Computed values

Crystal & Space group & Case & Theory & Result & observed \\
\hline
N4 Si3 & Fd$\bar{3}$m, No. 227 & constrained to the Ge$_{3}$N$_{4}$ lattice & HSE06@PBE & calculated minimum direct energy gap 3.877 eV & unstrained N4 Si3 (c (cubic), Fd-3m): band gap = 4.8 eV \\
Ag5 Au3 & Pm, No. 6 & -1% [100] uniaxial strain & EAM (force field) & mean atomic volume 16.9 Å3/atom & - \\
rutile TiO$_{2}$ & P4$_{2}$/mnm, No. 136 & at p = 2.5 GPa & HSEsol & calculated electronic band gap 3.23 eV & TiO2 (rutile, P42/mnm) at ambient pressure: band gap = 3.05 eV \\
Mn1 Nb1 O3 & R3c, No. 161 & - & PBE+U & mean atomic volume 12.1 Å3/atom & - \\